According to AM05, bcc Fe [#229] has a longitudinal sound speed of 6.53 km/s, a shear wave velocity of 3.51 km/s and a Debye temperature of 525 K. As measured, it has a longitudinal speed of sound of 5.85 km/s (293 K, isotropic solid), a transverse speed of sound of 3230 m/s (from measured elastic properties) and a Debye temperature of 467 K (bulk Fe, approximate value). According to RPBE, YAG (Y3Al5O12) has a longitudinal sound speed of 8.14 km/s, a shear wave velocity of 4.75 km/s and a Debye temperature of 698 K. Experiment gives Y3Al5O12 (Ia-3d) a longitudinal speed of sound of 8.6 km/s (garnet, single crystal), a transverse speed of sound of 4.94 km/s (garnet, 298 K, zero-pressure intercept of fit to high-pressure data, sideband fluorescence) and a Debye temperature of 747 K (garnet, from elastic constants). At the rVV10 level, cyclohexasulfur (S) shows a longitudinal sound speed of 3.58 km/s, a shear wave velocity of 2.04 km/s and a Debye temperature of 228 K. Measurements on S (α, orthorhombic, Fddd) find a Debye temperature of 527 K (298 K). According to vdW-DF2, alpha-Sc has a longitudinal sound speed of 5.62 km/s, a shear wave velocity of 3.20 km/s and a Debye temperature of 362 K. In experiments on Sc (P63/mmc), the longitudinal speed of sound is 5.57 km/s, the transverse speed of sound is 3.07 km/s (polycrystal, transducer transit time) and the Debye temperature is 345.3 K. According to revPBE+D3, Er3Al5O12 [Ia-3d] has a longitudinal sound speed of 7.11 km/s, a shear wave velocity of 4.11 km/s and a Debye temperature of 616 K. Experiment gives it a Debye temperature of 630 K. According to vdW-DF2, CsOs2O6 [#227] has a longitudinal sound speed of 5.59 km/s, a shear wave velocity of 3.25 km/s and a Debye temperature of 429 K. In experiments on it, the Debye temperature is 232 K (β-pyrochlore). According to revPBE+D3, perovskite GdMnO3 has a longitudinal sound speed of 5.72 km/s, a shear wave velocity of 2.86 km/s and a Debye temperature of 422 K. As measured, it has a Debye temperature of 474 K (orthorhombic, 300 K). At the GGA-PBEsol level, YTe3 [#63] shows a longitudinal sound speed of 3.26 km/s, a shear wave velocity of 1.84 km/s and a Debye temperature of 186 K. Experiment gives it a Debye temperature of 183.8 K (single crystal, calorimetric, relaxation calorimetry). According to BEEF-vdW, pyrite-type NiSe2 [Pa-3] has a longitudinal sound speed of 4.19 km/s, a shear wave velocity of 2.18 km/s and a Debye temperature of 277 K. Experiment gives NiSe2 (Pa-3) a Debye temperature of 297 K (calorimetric). At the r²SCAN level, CoPS3 [#12] shows a longitudinal sound speed of 4.04 km/s, a shear wave velocity of 2.38 km/s and a Debye temperature of 220 K. At the r²SCAN level, zinc-blende BP [F-43m] shows a longitudinal sound speed of 11.6 km/s, a shear wave velocity of 7.65 km/s and a Debye temperature of 1096 K. In experiments on it, the Debye temperature is 985 K. According to RPBE, Yb2Ni12P7 [#174] has a longitudinal sound speed of 5.40 km/s, a shear wave velocity of 2.75 km/s and a Debye temperature of 392 K. At the LAK level, face-centered cubic Rh shows a longitudinal sound speed of 5.81 km/s, a shear wave velocity of 3.33 km/s and a Debye temperature of 450 K. As measured, it has a longitudinal speed of sound of 6190 m/s, or 6.19 km/s, a transverse speed of sound of 3470 m/s and a Debye temperature of 528.6 K (polycrystal, calorimetric, adiabatic calorimetry at 1.4-4.2 K). At the AM05 level, A15 Ti3Ir shows a longitudinal sound speed of 4.64 km/s, a shear wave velocity of 1.22 km/s and a Debye temperature of 167 K. Measurements on it find a Debye temperature of 238 K (calorimetric, specific heat). According to BLYP, CsCl-type TmCd [Pm-3m] has a longitudinal sound speed of 3.10 km/s, a shear wave velocity of 1.61 km/s and a Debye temperature of 177 K. At the MS2 level, hcp Hf shows a longitudinal sound speed of 3.78 km/s, a shear wave velocity of 2.10 km/s and a Debye temperature of 250 K. In experiments on it, the longitudinal speed of sound is 3671 m/s, the transverse speed of sound is 2000 m/s (hcp) and the Debye temperature is 252 K (99.96% purity). At the r²SCAN+D3 level, normal spinel MgAl2O4 shows a longitudinal sound speed of 9.81 km/s, a shear wave velocity of 5.45 km/s and a Debye temperature of 845 K. In experiments on MgAl2O4 (Fd-3m), the longitudinal speed of sound is 9.794 km/s (spinel, single crystal, 298 K, natural spinel disordered by heat treatment, isotropic average from single-crystal elastic constants, resonant ultrasound), the transverse speed of sound is 5.68 km/s (spinel, mean value for mineral) and the Debye temperature is 887 K (spinel, from elastic constants). According to r²SCAN+D3, rock-salt RbBr has a longitudinal sound speed of 2.72 km/s, a shear wave velocity of 1.47 km/s and a Debye temperature of 133 K. Experiment gives RbBr (Fm-3m) a longitudinal speed of sound of 2.585 km/s (rock salt, single crystal, 295 K, Hill average of single-crystal constants, ultrasonic pulse), a transverse speed of sound of 1.37 km/s (B1, polycrystal) and a Debye temperature of 131 K (calorimetric, limit T to 0 K). According to vdW-DF-cx, δ-VN has a longitudinal sound speed of 9.44 km/s, a shear wave velocity of 5.15 km/s and a Debye temperature of 829 K. As measured, it has a Debye temperature of 527 K (NaCl type, 298 K, diffraction, X-ray Debye-Waller factors). According to r²SCAN+D4, cubic NiO has a longitudinal sound speed of 7.21 km/s, a shear wave velocity of 3.84 km/s and a Debye temperature of 612 K. Experimentally, it has a longitudinal speed of sound of 6.58 km/s (298 K), a transverse speed of sound of 3.65 km/s (298 K) and a Debye temperature of 595 K (NaCl structure, calorimetric). According to vdW-DF3-opt2, K4Si23 clathrate has a longitudinal sound speed of 7.67 km/s, a shear wave velocity of 4.59 km/s and a Debye temperature of 555 K. In the lab, it shows a Debye temperature of 577 K (type-I clathrate). According to BEEF-vdW, NbFeSb [F-43m] has a longitudinal sound speed of 5.62 km/s, a shear wave velocity of 3.06 km/s and a Debye temperature of 388 K. Experiment gives it a Debye temperature of 375 K (polycrystal, calorimetric, C/T vs T² fit below 11 K). According to MS2, Sr [#225] has a longitudinal sound speed of 2.80 km/s, a shear wave velocity of 1.56 km/s and a Debye temperature of 131 K. Experiment gives it a longitudinal speed of sound of 2780 m/s, or 2.78 km/s (α (Cu type, fcc)), a transverse speed of sound of 1520 m/s and a Debye temperature of 147 K (fcc). According to MS2, Magnéli phase V4O7 has a longitudinal sound speed of 8.39 km/s, a shear wave velocity of 4.33 km/s and a Debye temperature of 666 K. Experimentally, V4O7 (P-1) has a Debye temperature of 729 K. According to rev-vdW-DF2, PbTaSe2 [#187] has a longitudinal sound speed of 3.17 km/s, a shear wave velocity of 1.53 km/s and a Debye temperature of 155 K. When it is measured, the Debye temperature is 145 K (single crystal, calorimetric, low-temperature heat capacity). At the GGA-PBE level, PdGa [P213] shows a longitudinal sound speed of 4.53 km/s, a shear wave velocity of 2.30 km/s and a Debye temperature of 310 K. According to GGA-PBE, LaOs4Sb12 [#204] has a longitudinal sound speed of 4.28 km/s, a shear wave velocity of 2.40 km/s and a Debye temperature of 271 K. In experiments on it, the Debye temperature is 270 K (single crystal, calorimetric, relaxation calorimetry). According to revTPSS, Nd2Zr2O7 [#227] has a longitudinal sound speed of 6.75 km/s, a shear wave velocity of 3.77 km/s and a Debye temperature of 519 K. Measurements on it find a Debye temperature of 514 K (pyrochlore, powder, calorimetric, heat capacity). According to rVV10, marcasite-type RuSb2 has a longitudinal sound speed of 4.90 km/s, a shear wave velocity of 2.93 km/s and a Debye temperature of 337 K. Experiment gives it a Debye temperature of 359 K (single crystal, calorimetric, specific heat). At the RPBE level, LiYF4 [#88] shows a longitudinal sound speed of 5.47 km/s, a shear wave velocity of 2.89 km/s and a Debye temperature of 408 K. According to r²SCAN+D3, α-Bi2O3 [#14] has a longitudinal sound speed of 3.38 km/s, a shear wave velocity of 1.86 km/s and a Debye temperature of 239 K. When it is measured, the Debye temperature is 316 K (α). According to vdW-DF2, 2H-GaS has a longitudinal sound speed of 3.68 km/s, a shear wave velocity of 2.03 km/s and a Debye temperature of 201 K. Experiment gives GaS (P63/mmc) a Debye temperature of 215 K (hexagonal).